Computed values

formula, space group, functional, result, experiment
NaCl-type GdSb, -, DFT (r2SCAN), formation energy -1.35 eV/atom, formation enthalpy -65.5 kcal/mol (NaCl type)
HSSc, P4/nmm, HSEsol, volume 12.4 Å³/atom, -
Cl4F6PSb, P4/n, r2SCAN+D4, calculated least direct gap 5.33 eV, -
GdNi, Cmcm, DFT (r2SCAN), formation energy -0.32 eV/atom, "formation enthalpy -60.6 kJ/mol (powder, direct synthesis calorimetry)"